Calculated properties

HSE06 hybrid DFT predicts that Ag8Pd in I4/mmm, #139 has a formation energy from the elements of -0.05 eV atom⁻¹.
GGA-PBEsol predicts that AlCuNiTa in F-43m, #216 (remark: without LO-TO splitting) has a highest-frequency Γ mode without LO–TO splitting of 290 1/cm.
HSE06 hybrid DFT predicts that Mg2Pd2Sn in Immm, #71 (cell parameters taken from Mg2Pd2Ga) has a calculated band gap of 0.00 eV.
r2SCAN meta-GGA gives CsRhTe2 in R-3m, #166 a formation energy from the elements of -0.72 eV atom⁻¹.
GGA-PBEsol predicts that IrRh in P4/mmm, #123 has a resistivity ρ at 300 K of 4.9 μΩ·cm.
r2SCAN meta-GGA predicts that NiZn3 in I4/mmm, #139 (cell parameters taken from NiAu3) has a density of states within about 0.2 eV of the Fermi energy of 0.411 states/eV per atom, an average Fermi velocity of 7.784 10⁵ m/s, a highest spin moment of any atom of 0.000 μB, an orientationally averaged unscreened plasma frequency of 6.751 eV, a basal-plane Drude plasma energy ħω_p of 6.893 eV and an intraband plasma frequency ωp (E ∥ c) of 6.458 eV.
r2SCAN meta-GGA gives PtS4Se2Ta2 in C2/m, #12 a density of states within about 0.2 eV of the Fermi energy of 0.154 states/eV per atom.
HSE06 hybrid DFT predicts that ClCsF2 in C2/m, #12 has a calculated direct band gap of 5.761 eV.
optB88-vdW gives PtTe in R3m, #160 (remark: without LO-TO splitting) a highest-frequency Γ mode without LO–TO splitting of 184 1/cm. Experiment gives PtTe (R-3m) a highest zone-centre phonon of 185.1 cm⁻¹ (film, Raman).
r2SCAN meta-GGA gives Sc2InN3 in Immm (+1.6% biaxial strain in the (010) plane) a maximum first-shell N–neighbour separation r_max of 2.379 angstrom and an out-of-plane strain ε⊥ for the (010) orientation of -1.159 %.
GGA-PBEsol predicts that Cl6LiRu in R-3, #148 (remark: not the ground state) has a polycrystalline shear modulus in the Voigt-Reuss-Hill approximation of 10.93 GPa, a Hill Young's modulus EH of 27.11 GPa, an elastic modulus C11 of 30.62 GPa, an elastic modulus C12 of 8.94 GPa, an elastic modulus C13 of 10.24 GPa and an elastic modulus C33 of 37.52 GPa.
HSE06 hybrid DFT gives MnCo2CuN in P4/mmm a density of states within about 0.2 eV of the Fermi energy of 0.172 states/eV per atom, a DOS spin polarization near EF of -50.35 % and a highest spin moment of any atom of 3.605 μB.
HSE06 hybrid DFT predicts that CdPb3S3Se in R3m, #160 has a formation energy from the elements of -0.48 eV atom⁻¹.
GGA-PBEsol predicts that Ni2In-type SrF2 in P63/mmc has a formation energy from the elements of -3.81 eV atom⁻¹. Measurements on SrF2 (cubic, Fm-3m) find a formation enthalpy of -1217.1 kJ/mol, or -4.2048 eV/atom (298 K).
GGA-PBEsol predicts that As2In7P2Sb3 in R3m, #160 (ε_[0001] = -1.2%, uniaxial) has a cell volume per atom of 29.9 Å³ per atom.
HSE06 hybrid DFT gives CdSn3Se4 in P4/mmm (remark: without LO-TO splitting) a highest-frequency Γ mode without LO–TO splitting of 150 1/cm.
PBEsol+D3 predicts that K2AuH5 in I4mm has a formation energy from the elements of -0.25 eV atom⁻¹.
r2SCAN meta-GGA predicts that chalcopyrite CuGaSe2 in I-42d (at 1 GPa) has a lowest optical phonon frequency at Γ (imaginary shown as negative) of 64.55 1/cm, a directionally averaged lattice thermal conductivity κL at 300 K of 9.631 W m⁻¹ K⁻¹, a lattice thermal conductivity κ⊥ (normal to c) at 300 K of 9.262 W m⁻¹ K⁻¹, a κL along the c axis at 300 K of 10.37 W m⁻¹ K⁻¹ and an orientation-averaged phonon thermal conductivity at 300 K for isotopically pure material of 9.725 W m⁻¹ K⁻¹.
GGA-PBEsol predicts that PbHfO3 (lead hafnium oxide) in Ima2, #46 has a cell volume per atom of 15.0 Å³ per atom. Measurements on PbHfO3 (Pbam) find a volume of 14.10 Å³/atom (100 K, diffraction).
GGA-PBEsol predicts that KTlLi3I5 in Cm has a cell volume per atom of 32.9 Å³ per atom.
GGA-PBEsol predicts that AlOSc2Ti in P4/mmm, #123 has a cell volume per atom of 15.4 Å³ per atom.
GGA-PBEsol predicts that ordered Mg0.25Zn0.75S0.75Te0.25 in P3m1, #156 has a calculated band gap of 0.00 eV.
HSE06 hybrid DFT predicts that BaCaFeO5Sr in Imm2, #44 (remark: doubtful: the cell isn't fully relaxed) has a density of states within about 0.2 eV of the Fermi energy of 0.221 states/eV per atom, a DOS spin polarization near EF of 100 % and a highest spin moment of any atom of 3.609 μB.
GGA-PBEsol gives ordered CdS0.2Te0.8 in I-4m2, #119 a formation energy from the elements of -0.40 eV atom⁻¹.